Q: What does DD-r²SCANH with spin-orbit coupling give for rubidium tetrafluoroaluminate (RbAlF4) (space group P4/mbm)?
A: The difference between the lowest direct and fundamental band gaps (E_dir − E_g) in DD-r2SCANH is 0.17 eV.

Task: estimate the r²SCAN+U result for CuFeF6 (space group P21/c).
Answer: maximum local magnetic moment 4.05 μ_B, magnetic polarization J 0.00 T and energy gain of the FM state over the most stable alternative spin configuration -104 meV per magnetic atom

Q: What does r²SCAN+U give for Na2Fe3O6 (space group C2/m)?
A: The density ρ is 4.07 g/cm^3 and the signed distance to the hull of all other phases (positive above) is 44 meV atom⁻¹.

Q: What does HSE06 give for RbLi2CuS2 (space group I4/mmm)?
A: The calculated lowest direct bandgap is 4.17 eV.

Q: What does r2SCAN give for sodium nitrite (NaNO2) (space group C2/c)?
A: The formation energy is -0.93 eV/atom.
In experiments on NaNO2 (II), the formation enthalpy is -85.9 kcal/mol.

Task: estimate the r²SCAN+D4 result for PtIBr (space group P21/c).
Answer: net magnetization 0.00 Bohr magnetons per atom

Q: What does PBE give for Mn4Fe2BeSi2 (space group Amm2)?
A: The atomic volume is 11.2 Å³/atom.

Q: What does r2SCAN give for K4GaCr2F12 (space group I41md)?
A: The density ρ is 3.40 g/cm^3, the signed distance to the hull of all other phases (positive above) is 36 meV atom⁻¹ and the energy of cohesion is 4.29 eV/atom.

Q: What does r2SCAN give for K2FeIO6 (space group P-3m1)?
A: The maximum local magnetic moment is 3.91 μ_B, the magnetic polarization J is 0.00 T and the energy gain of the FM state over the most stable alternative spin configuration is -23 meV per magnetic atom.

Task: estimate the r²SCAN+D4 result for Pt3Sc2S6 (space group C2/m).
Answer: calculated lowest direct bandgap 0.32 eV

Task: estimate the r²SCAN+rVV10 result for ordered Mg0.5Zn0.5F2 (space group I41/a).
Answer: formation energy -3.16 eV/atom

Task: estimate the r²SCAN+rVV10 result for RbLuSe2 (space group R-3m).
Answer: net magnetization 0.00 Bohr magnetons per atom

Task: estimate the r2SCAN result for cotunnite-type lead dibromide.
Answer: electronic contribution to the dielectric constant from r2SCAN 5.48

Task: estimate the rev-vdW-DF2 result for arsenic(III) fluoride (AsF3) (space group R3m).
Answer: lattice energy 45.4 kJ mol⁻¹

Task: estimate the r2SCAN result for Pd6CuAl (space group P4/mmm).
Answer: formation energy -0.34 eV/atom

Q: What does PBE give for Cs2KAlSb2 (space group Ibam)?
A: The net magnetization is 0.00 Bohr magnetons per atom.

Q: What does PBE give for ZrNiH (space group Cmcm)?
A: The G is 38 GPa and the elastic modulus (E) is 104 GPa.

Q: What does r²SCAN+U give for Li2FeTiO4 (space group Cm)?
A: The density ρ is 4.09 g/cm^3 and the signed distance to the hull of all other phases (positive above) is 39 meV atom⁻¹.

Q: What does r2SCAN give for NaHfON (space group R-3m)?
A: The net magnetization is 0.00 Bohr magnetons per atom.

Q: What does rev-vdW-DF2 give for Ca2PoCl2 (space group R-3m)?
A: The calculated minimum vertical gap of the isolated monolayer minus its band gap is 0.22 eV, the single-layer E_vac − E_VBM (E_vac − E_F for a metal) is 4.99 eV, the vacuum level offset ΔE_vac between the two sides of an isolated layer is 0.00 eV, the calculated band gap increase from bulk to freestanding monolayer is 0.16 eV and the isolated-layer net areal moment density m/A is 0 μB per nm².

Task: estimate the PBE result for rubidium orthoborate (Rb3BO3) (space group R-3c).
Answer: net magnetization 0.00 Bohr magnetons per atom

Q: What does r²SCAN+rVV10 give for MnFe3Ge2 (space group P-3m1)?
A: The net magnetization is 1.51 Bohr magnetons per atom.

Q: What does r²SCAN+rVV10 give for MnCuSb (space group F-43m)?
A: The maximum local magnetic moment is 4.16 μ_B, the magnetic polarization J is 0.00 T, the magnitude of the spin polarisation P at the Fermi energy is 0.0 % and the energy gain of the FM state over the most stable alternative spin configuration is -44 meV per magnetic atom.
Experimentally, it has an ordered moment of 3.95 μB (cubic half-Heusler, for Mn).

Task: estimate the r²SCANh result for lead zinc tungstate (Pb2ZnWO6) (space group Pnma).
Answer: atomic volume 13.2 Å³/atom

Q: What does r²SCAN+U give for CoCr4O10 (space group P42/mnm)?
A: The maximum local magnetic moment is 1.85 μ_B, the magnetic polarization J is 0.59 T, the magnitude of the spin polarisation P at the Fermi energy is 100 % and the energy gain of the FM state over the most stable alternative spin configuration is 81 meV per magnetic atom.

Q: What does r2SCAN give for Cu2GaBSe4 (space group I-4)?
A: The formation energy is -0.37 eV/atom.

Task: estimate the BEEF-vdW against the same mixture result for KLiBe2H6 (space group C2) (compare: mixture).
Answer: BEEF-vdW decomposition energy ΔE_d (compound minus competing-phase mixture) -12 meV atom⁻¹

Q: What does r²SCAN+rVV10 give for EuZrSiO5 (space group C2/c)?
A: The density ρ is 5.51 g/cm^3, the signed distance to the hull of all other phases (positive above) is 5 meV atom⁻¹ and the energy of cohesion is 6.88 eV/atom.

Q: What does PBE give for bismuth orthovanadate (BiVO4) (space group Ama2)?
A: The density ρ is 5.64 g/cm^3, the signed distance to the hull of all other phases (positive above) is 75 meV atom⁻¹ and the energy of cohesion is 5.30 eV/atom.
Experiment gives BiVO4 (pucherite, Pbcn) a density of 6.69 g/cm³.

Task: estimate the r²SCAN+rVV10 result for PbFCl-type calcium chloride fluoride.
Answer: atomic volume 16.8 Å³/atom
As measured, it has a volume of 17.23 Å³/atom (diffraction).

Q: What does r2SCAN give for LuCuAl (space group P-62m)?
A: The net magnetization is 0.00 Bohr magnetons per atom.

Task: estimate the r²SCAN+rVV10 result for Zr2Mn4BeN2 (space group I4mm).
Answer: maximum local magnetic moment 3.76 μ_B, magnetic polarization J 0.03 T and magnitude of the spin polarisation P at the Fermi energy 6 %